Calculated properties

Measurements on CO2 (Pa-3) find a volume of 14.82 Å³/atom (150 K, diffraction). DFT (PBE) gives alpha-cristobalite-like CO2 (P41212) an atomic volume of 7.8 Å3/atom.